Computed values

| formula | symmetry | system | theory | remark | result | experiment |
|---|---|---|---|---|---|---|
| ordered Mg$_{0.25}$Cd$_{0.75}$S | P$\bar{4}$3m | - | r2SCAN meta-GGA | - | K$_0$ 60 GPa | - |
| SrCuScTe3 | Cmcm | (130) surface | r2SCAN meta-GGA | - | surface energy 0.4 J m⁻² | - |
| TiOF | P21/c | - | r2SCAN meta-GGA | - | mass density 4.00 g cm⁻³; E$_{hull}$ (compound itself excluded from the hull) 11 meV atom⁻¹; cohesion energy 6.16 eV per atom; N(E$_F$) 0.33 per eV per atom | TiOF (rutile, P42/mnm): density 4.22 g/cm³ (X-ray density, X-ray cell) |
| UCoGa$_5$ | P4/mmm | - | r2SCAN meta-GGA | - | volume 17 A^3/atom | volume 17.21 Å³/atom (diffraction) |
| ordered Ga$_{1.75}$Al$_{0.25}$O$_3$ | P$\bar{1}$ | - | HSE06 hybrid DFT | - | calculated band gap E$_g$ 4.4 eV | - |
| shandite Ni$_3$Sn$_2$S$_2$ | - | - | r2SCANh | - | volume 16 A^3/atom | volume 16.25 Å³/atom (diffraction) |
| Li$_{10}$SiP$_2$S$_{12}$ | P1 | - | a calculation of effective masses (r2SCAN on HSE06's structure, without spin-orbit coupling) | - | energy of the lowest opposite-spin conduction state above the conduction band minimum 0.00 eV; energy of the next band above the CBM at the same k-point, relative to the CBM 0.51 eV; minimum splitting between the top two valence bands near the VBM 0.00 eV; effective hole mass m$_h$* along the direction of smallest mass 8.37 m₀; largest principal effective mass of holes 19.76 m₀; absolute VBM offset between spin channels 0.00 eV | - |
| LiAlF4 | P21/c | - | r2SCAN+rVV10 | - | formation energy -3.7 eV per atom | - |
| Na$_2$PdS$_2$ | Cmc2$_1$ | - | the study of doping limits (r2SCAN, against HSE06's band edges) | - | n-type doping limit below the conduction band minimum -0.12 eV; p-type pinning level E$_{pin}$ − E$_{VBM}$ -0.60 eV | - |
| Hf3Te | I-4 | - | r2SCAN+rVV10 | with most of the surface rearranged | elongation of the equilibrium crystal shape 1.34; flatness of the equilibrium crystal shape 1; largest {hkl} Wulff area fraction 66 %; weighted surface energy of the Wulff shape 1.20 J m⁻²; energy of formation of a 5 nm nanocrystal -0.195 eV per atom; Wulff shape sphericity Ψ 0.86 | - |
| BeGeSb$_2$ | I$\bar{4}$2d | C interstitial | the study of a defect (r2SCAN+rVV10, against HSE06's band edges) | - | defect formation energy for a midgap Fermi level, minimized over the allowed atomic chemical potentials 5.14 eV; midgap interstitial formation energy E$_{form}$ relative to the elemental phase 4.25 eV | - |
| orthorhombic perovskite SrZrO$_3$ | Pnma | - | r2SCAN meta-GGA | - | K$_0$ 160 GPa | bulk modulus 157 GPa (powder, quoted from McKnight et al. and Knight and Bull) |
| weberite-type Sm$_3$TaO$_7$ | C222$_1$ | - | r2SCAN meta-GGA | - | formation energy -3.7 eV per atom | - |
| LuSc$_7$Al$_{24}$N$_{32}$ | Cmm2 | - | r2SCANh | - | volume 11 A^3/atom | - |
| Ca2Bi | I4/mmm | - | r2SCAN+rVV10 | - | mass density 4.91 g cm⁻³; E$_{hull}$ (compound itself excluded from the hull) -6 meV atom⁻¹; cohesion energy 3.26 eV per atom | - |
| ZrZn$_8$Ge$_3$Si$_4$P$_{16}$ | I$\bar{4}$ | - | r2SCANh | - | calculated E$_g$ (with SOC) 1.91 eV; mass density 3.78 g cm⁻³; E$_{hull}$ (compound itself excluded from the hull) 58 meV atom⁻¹ | - |
| Mn$_4$Co$_8$Ga$_3$As | R$\bar{3}$m | - | r2SCAN meta-GGA | - | lowest E$_f$ (antisite pair) -0.41 eV | - |
| ilmenite-type CuVO3 | R-3 | - | r2SCAN meta-GGA | - | volume 10 A^3/atom | - |
| Ti2Ta3Mo4 | I4/mmm | (219) surface | DFT-LDA | - | work function 4.2 eV | - |
| L21 Au$_2$HfIn | - | - | r2SCAN meta-GGA | - | volume 19 A^3/atom | volume 17.28 Å³/atom (diffraction) |
| La$_5$IrSb$_2$ | Pnma | - | r2SCAN meta-GGA | - | K$_0$ 54 GPa | - |
| Pt5Cu2Sn | Pbam | - | r2SCAN meta-GGA | - | modulus of rigidity 59 GPa; Young's modulus E 161 GPa | - |
| Sr$_3$Ag$_4$Ga$_4$ | Immm | - | r2SCAN meta-GGA | - | net spin moment 0.0 Bohr magnetons per atom | - |
| Lu7Y8RuO16(O2)8 | Cm | - | PBE0 | - | formation energy -2.9 eV per atom | - |